DFT results

## rutile GeO2 (P42/mnm)
SCAN0 results
theoretical lowest direct bandgap: 4.900 eV
expt.: band gap 4.68 eV (rutile, 10 K, optical absorption)

## Bi2Se2Te (#160)
DFT-LDA results
theoretical lowest direct bandgap: 0.353 eV
expt.: Bi2Se2Te (alloy, R-3m): band gap 0.25 eV (ARPES at 10-80 K)

## AlPtRh2 (#123)
DFT (r2SCAN) results
theoretical band gap: 0.00 eV

## BaHSb (#160)
DFT-LDA results
E_f: -0.66 eV/atom

## AcHNaSb (#187), +2% strain along [0001], no Poisson relaxation
DFT (PBEsol) results
softest optical mode frequency at q = 0 (negative if unstable): 60.42 1/cm

## MoNbP3V (#146), +1.6% equibiaxial strain in (0001)
r2SCAN+D3(BJ)-ATM results
volume per atom: 14.8 Å³ per atom

## As2B4InPSb2 (#1)
PET-OMAD-S (machine-learned potential) results
Hill-averaged shear modulus GH: 68.65 GPa
Hill Young's modulus EH: 168.6 GPa
ω_max(Γ) of the simulation cell: 651.1 1/cm
enthalpy of mixing ΔH_mix from the I-4 end members InB4PSb4 and InB4PAs4: 23.42 meV atom⁻¹
νH: 0.228
HV (empirical estimate): 10.37 GPa

## NbRu (Cmmm)
DFT-LDA results
volume per atom: 15.1 Å³ per atom
expt.: NbRu (P4/mmm): volume 15.88 Å³/atom (diffraction)

## CsHgNaO2 (#107)
TASK results
theoretical band gap: 3.38 eV

## SScSeY (#8)
DFT (PBEsol) results
density of states N(E) averaged over approximately EF ± 0.4 eV: 0.317 states/eV per atom
Hill-averaged shear modulus GH: 56.31 GPa
Hill Young's modulus EH: 141.0 GPa
ω_max(Γ) of the simulation cell: 355.5 1/cm
enthalpy of mixing ΔH_mix from the R3m end members Sc2SeS and Y2SeS: 20.09 meV atom⁻¹
νH: 0.252

## V2Co (Fmmm)
DFT (r2SCAN) results
density: 7.393 g/cm^3
mean NN distance: 2.409 Å
unit-cell parameter a: 3.154 Å
b lattice parameter: 3.999 Å
c-axis length: 11.46 Å
average of the 12 shortest interatomic distances from the Co site: 2.553 Å

## AgPd2Sn (#225)
DFT (r2SCAN) results
volume per atom: 16.8 Å³ per atom

## AlB2GaN4 (#160)
DFT (PBEsol) results
ε(0): 10.2

## silver gallium diselenide (#115), +2.4% strain along [110], no Poisson relaxation
DFT (PBEsol) results
strain energy Es: 2.802 meV atom⁻¹
uniaxial stress (tension positive): 1.644 GPa

## Ag5Ca (#191)
DFT (r2SCAN) results
resistivity ρ at 300 K: 6.9 μΩ-cm

## BrCl3CsCu2Rb (#8)
PBEsol+D3(BJ) results
theoretical band gap: 2.03 eV

## α-iron disilicide, -0.8% equibiaxial strain in (001)
DFT-LDA results
volume per atom: 11.9 Å³ per atom
expt.: unstrained FeSi2 (P4/mmm): volume 12.88 Å³/atom (diffraction)

## Mg2O3Zn (#9)
DD-r2SCANH results
theoretical band gap: 5.80 eV

## As4Ge2KRb3 (#8)
DFT (r2SCAN) results
volume per atom: 33.1 Å³ per atom

## Bi3Cs3SSe5 (#8)
DFT (r2SCAN) results
density: 5.963 g/cm^3
mean NN distance: 3.082 Å
unit-cell parameter a: 7.455 Å
b lattice parameter: 12.91 Å
c-axis length: 8.767 Å
lattice angle β of the conventional cell: 106.5 °

## HfS8V2W (#25), lattice parameters set to V2TiWS8 values
r2SCAN+D3(BJ) results
density of states N(E) averaged over approximately EF ± 0.4 eV: 0.330 states/eV per atom
spin polarisation of the electronic states near the Fermi level: 25.72 %
maximum atom-resolved spin moment: 0.919 Bohr magnetons

## BrSbSr2 (#123)
AM05 results
E_f: -1.55 eV/atom

## LaMo2N6Y (#6), uniaxial [001] strain of -2.4%
DFT (r2SCAN) results
ε(0): 25.5

## Ta2O5 (Pmmn), +4.5% biaxial strain in the (001) plane
hybrid DFT (HSE06) results
theoretical band gap: 3.47 eV
expt.: unstrained Ta2O5 (phase not stated): band gap 4.2 eV (300 K)

## MgNi2Sb (#225)
optB88-vdW results
volume per atom: 14.8 Å³ per atom
expt.: volume 13.84 Å³/atom (diffraction)

## Pt3S2Se3Te (#8), uniaxial [010] strain of -3%
r2SCAN+D3(BJ) results
remark: without LO-TO splitting
highest optical phonon frequency at Γ: 325 1/cm

## Ge2S7Se3Sn3 (#156), lattice parameters set to Ti2Sn3S7Se3 values
rVV10 results
softest optical mode frequency at q = 0 (negative if unstable): 14.60 1/cm

## K4SSe3 (#156)
MACE-MPA-0 (machine-learned potential) results
elastic tensor component C44: 8.46 GPa
νH: 0.248
longitudinal sound speed in the polycrystalline material: 3.153 km s⁻¹
polycrystalline transverse sound velocity: 1.826 km s⁻¹
Debye temperature from elastic constants: 184.7 K

## BaF6Fr2Sr (#225), +2% biaxial strain parallel to (111), zero out-of-plane strain
DFT (PBEsol) results
strain energy Es: 4.841 meV atom⁻¹
half-trace of the in-plane stress tensor (compression negative): 1.585 GPa

## AgBa2Bi2Li (#187)
PET-OMAD-S+D3(BJ) (machine-learned potential) results
softest optical mode frequency at q = 0 (negative if unstable): 30.04 1/cm

## Al2Pt3Sc (#123)
DFT-LDA results
E_f: -1.09 eV/atom

## NiCu2 (C2/m), on the lattice of PtCu2
vdW-DF3-opt2 results
theoretical band gap: 0.00 eV